formula & space group & system & functional & cell volume per atom [Å^3/atom] & experimental value \\
\hline
W3O8 & Cmmm, #65 & - & r²SCAN+U & 11.4 & - \\
TiV2O7 & P1, #1 & - & r²SCAN+U & 12.0 & - \\
Th3Sb4 & I-43d, #220 & - & HSEsol & 29.1 & volume 29.51 Å³/atom (diffraction) \\
1T-TaS2 & - & - & optB86b-vdW & 19.2 & TaS2 (Fmm2): volume 35.06 Å³/atom (diffraction) \\
Cu2MgGeO4 & C2/m, #12 & - & DFT-r2SCAN & 10.9 & - \\
AlO(OH) & P21/m, #11 & - & DFT-r2SCAN & 7.8 & AlO(OH) (Pnma): volume 7.38 Å³/atom (diffraction) \\
AlN & P3m1, #156 & spin polarisation off & DFT-r2SCAN & 10.3 & AlN (P63mc): volume 10.43 Å³/atom (diffraction) \\
RhTa5O14 & P-1 & - & r²SCAN+rVV10 & 11.6 & - \\
Li4Fe2Cr3V3O16 & Cm, #8 & - & r²SCAN+U & 9.9 & - \\
Sr2CaSn6N6 & R-3, #148 & - & DFT-r2SCAN & 19.3 & - \\
Hf2Al4C5 & R-3m, #166 & - & DFT-r2SCAN & 11.8 & - \\
ZnSnSe3 & P2221, #17 & - & r²SCAN+rVV10 & 26.8 & - \\
RhIrIn2 & Fm-3m, #225 & - & r²SCAN+rVV10 & 16.4 & - \\
KPd2Se3 & P-3m1, #164 & - & r²SCAN+rVV10 & 25.1 & - \\
Li5Ge3Sb & Amm2, #38 & - & DFT-r2SCAN & 17.5 & - \\
TlCuSe4 & Pna21, #33 & - & r²SCAN+rVV10 & 25.4 & - \\
NaIn4Se5 & I4/m, #87 & - & DFT-r2SCAN & 24.4 & - \\
Nb3As2Te2 & R-3m, #166 & - & optB86b-vdW & 21.3 & - \\
LiZrPdIn & F-43m, #216 & - & DFT-r2SCAN & 17.2 & - \\
MgSb2 & P21/c, #14 & - & r²SCAN+rVV10 & 35.3 & - \\
TaReTe & F-43m, #216 & - & DFT-r2SCAN & 20.2 & - \\
B2 TiCo & - & spin polarisation off & DFT-r2SCAN & 12.8 & - \\
Fe4Ni3Cu & I4/mmm, #139 & - & DFT-r2SCAN & 11.3 & - \\
Ba4Ca2NdAgHf8O24 & Pmm2 & - & DFT-r2SCAN & 13.8 & - \\
Mn10FeGe9N20 & I-4, #82 & - & DFT-r2SCAN & 11.7 & - \\
CdBe4Te5 & I-4m2, #119 & - & r²SCAN+rVV10 & 24.6 & - \\
Ba2CuO3 & Cmcm, #63 & - & r²SCAN+U & 17.1 & - \\
ZrNbN2 & R-3m, #166 & - & DFT-r2SCAN & 11.4 & - \\
orthorhombic BaSi2 & - & - & DFT-HSE06 & 29.1 & volume 29.03 Å³/atom (diffraction) \\
Nb2Pb2Te & P4/nmm, #129 & - & r²SCAN+rVV10 & 25.3 & - \\
SrZn(CN2)2 & I41/acd, #142 & - & r²SCANh & 12.8 & - \\
spinel CdAl2S4 & Fd-3m, #227 & - & r²SCAN+rVV10 & 19.3 & CdAl2S4 (I-4): volume 22.82 Å³/atom (diffraction) \\